fluorite-type lutetium dihydride, at 2 GPa by PBEsol => room-temperature resistivity 11.4 uOhm cm [measured: LuH2 (cubic fluorite, Fm-3m) at ambient pressure: resistivity 9.3 μΩ cm (295 K, four-probe resistivity)]
cubic intermetallic Nb3Os [Pm-3n], on the lattice of Mo3Os by PBEsol => room-temperature resistivity 18.2 uOhm cm
LiIn [Pm-3m], on the lattice of LiAg by r2SCAN => room-temperature resistivity 5.1 uOhm cm
trigonal niobium subcarbide [P-3m1] by r2SCAN => room-temperature resistivity 23.0 uOhm cm [measured: Nb2C (hcp, P63/mmc): resistivity 65 μΩ cm (298 K)]